DFT results

Experiment gives unstrained PbS (galena, Fm-3m) a band gap of 0.4 eV. When rock-salt lead monosulfide (+1.5% uniaxial deformation along [001], cell otherwise fixed) is calculated with GW (G₀W₀@PBE), the calculated bandgap energy is 0.68 eV.
In experiments on KSrCO3F (P-6m2), the optical gap is 6.36 eV (single crystal, UV transmission cut-off wavelength). We ran GLLB-SC on KSrCO₃F in P-6m2 and found that its calculated bandgap energy is 8.78 eV.
Measurements on unstrained Cd (P63/mmc) find a band gap of 0 eV (a metal, no gap). When hexagonal close-packed elemental cadmium (under biaxial strain of -1% in the (0001) plane) is calculated with AM05, the calculated bandgap energy is 0.00 eV.
We ran HSE06 on LiH₂OCl in Cmcm (under biaxial strain of -0.75% in the (100) plane) and found that its calculated bandgap energy is 6.85 eV.
When Sc2InGaO6 in R3 is calculated with r²SCAN+D3(BJ), the calculated bandgap energy is 4.03 eV.
When spinel magnesium gallium oxide (under biaxial strain of -2% in the (001) plane) is calculated with mBJ, the calculated bandgap energy is 5.52 eV.
In experiments on CdAs2 (I4122), the band gap is 1.0 eV (tetragonal). When cadmium diarsenide in I4₁22 is calculated with rSCAN, the calculated bandgap energy is 0.60 eV.
Experimentally, unstrained Sb (amorphous) has a band gap of 0.1 eV. When rhombohedral Sb in R-3m (-2% biaxial strain in the (0001) plane) is calculated with PBEsol+D3(BJ), the calculated bandgap energy is 0.00 eV.
We ran HSE06 on a 2D slab of tungsten(IV) selenide and found that its calculated bandgap energy is 2.20 eV.
When scheelite-type potassium tetraoxotechnetate(VII) in I4₁/a (at 3 GPa) is calculated with HSE06, the calculated bandgap energy is 4.63 eV.
When Cd₄HgZnS₆ in Cm (at 4 GPa) is calculated with HSE06@PBE, the calculated bandgap energy is 1.83 eV.
When unstrained InGaO3 (β-Ga2O3 type, C2/m) is measured, the band gap is 3.3 eV (approximate). When InGaO₃ in Cm (+3% uniaxial deformation along [001], cell otherwise fixed) is calculated with PBEsol, the calculated bandgap energy is 1.03 eV.
Experiment gives HfTiO4 (orthorhombic, Pbcn) an optical gap of 3.42 eV (nanostructure, nanocrystalline sputtered film, allowed indirect transition, optical transmission). When hafnium titanate in I-4m2 (uniaxially strained by +3% along [001]) is calculated with GW (G₀W₀@PBE), the calculated bandgap energy is 4.15 eV.
Experimentally, Mg0.5Zn0.5O (alloy) has a band gap of 4.5 eV (film, metastable solid solution). We ran HSE06+D3(BJ) on MgZnO2 in R-3m and found that its calculated bandgap energy is 4.05 eV.
We ran rSCAN on NbTi2Si2Ge in P2/m (+4.5% biaxial strain in the (001) plane, other dimensions held) and found that its calculated bandgap energy is 0.00 eV.
When CrNbCSi in R3m (under biaxial strain of -2.4% in the (0001) plane) is calculated with r2SCAN, the calculated bandgap energy is 0.00 eV.
When WMoS2Se2 (alloy, P63/mmc) is measured, the optical gap is 1.74 eV (nanostructure, UV-Vis absorbance). We ran r2SCAN on WMoS₂Se₂ in R3m (at 3 GPa) and found that its calculated bandgap energy is 0.52 eV.
We ran r2SCAN on Ta5MoC6 in C2/m and found that its calculated bandgap energy is 0.00 eV.
When BaPbTi2O6 in I4mm is calculated with HSE06, the calculated bandgap energy is 3.14 eV.
When a 2D slab of Sb₃InSe₂Te₄ (+1.5% in-plane uniaxial strain perpendicular to the shortest lattice vector, other dimensions fixed) is calculated with HSE06@PBE, the calculated bandgap energy is 0.89 eV.
We ran PBEsol on ZrTiCo₂Bi₂ in P-4m2 and found that its calculated bandgap energy is 0.93 eV.
When GaCdInO4 in R3m (at 7.5 GPa) is calculated with WC, the calculated bandgap energy is 0.77 eV.
When magnesium monosulfide in R3m is calculated with PBE, the calculated bandgap energy is 3.38 eV.
When HfZrGe₂O₈ in I-4 is calculated with PBE, the calculated bandgap energy is 3.91 eV.
When Ba3Cd2As4 in C2/m (+1% biaxial strain in the (100) plane) is calculated with PBE, the calculated bandgap energy is 0.00 eV.
We ran mBJ on K6Si2O7 in P21/c (+4.5% biaxial strain in the (100) plane) and found that its calculated bandgap energy is 6.52 eV.
When Hf₂SnGeO₈ in Cmmm (under biaxial strain of +1.5% in the (010) plane) is calculated with PBE0@PBE, the calculated bandgap energy is 4.27 eV.
We ran HSE06@PBE on Si₂GeO₆ in C2 (+1% uniaxial deformation along [010], cell otherwise fixed) and found that its calculated bandgap energy is 6.57 eV.
We ran PW91 on Sr₂Fe₂OS₂F₂ in I4/mmm (FM state) and found that its calculated bandgap energy is 0.00 eV.
When Na2AgI3 in P-3m1 is calculated with HSE06@PBE, the calculated bandgap energy is 3.54 eV.
We ran HSE06@PBE on In₂GeSiO₇ in Pm and found that its calculated bandgap energy is 3.32 eV.
In the lab, GaAs (phase not stated) shows a band gap of 1.43 eV (near room temperature). We ran PBEsol on wurtzite GaAs in P63mc and found that its calculated bandgap energy is 0.18 eV.